Computed values

r2SCAN+U run on YCuO2 in C2/m finished: volume per atom = 16.4 Å3/atom
r²SCAN run on YAl7N8 in Pmc21 finished: volume per atom = 11.2 Å3/atom
r²SCAN run on OsSeS in P213, no. 198 finished: volume per atom = 16.3 Å3/atom
r²SCAN run on NbFeSi2 in Pbam finished: volume per atom = 13.1 Å3/atom
r²SCAN run on ZrGeTe in P4/nmm, no. 129 finished: volume per atom = 23.9 Å3/atom [lab value: volume 21.42 Å³/atom (diffraction)]
r2SCAN+rVV10 run on LiZn2PSe in R3m, no. 160 finished: volume per atom = 18.2 Å3/atom
r²SCAN run on NiCuAl3 in I4mm, no. 107 finished: volume per atom = 13.2 Å3/atom
r2SCAN+U run on inverse spinel nickel ferrite in P4122, no. 91 finished: volume per atom = 10.4 Å3/atom
r²SCAN run on Pt4Sn in I4/m finished: volume per atom = 16.2 Å3/atom
r2SCAN+rVV10 run on Mn4O4(HF)2(H5O2)(OH)4F5 in P-1, no. 2 finished: volume per atom = 8.9 Å3/atom
r2SCAN+U run on LiSr6La2V3O16 in Cm, no. 8 finished: volume per atom = 13.2 Å3/atom
GGA-PBEsol run on Mo2TcSi in P42/n finished: volume per atom = 14.4 Å3/atom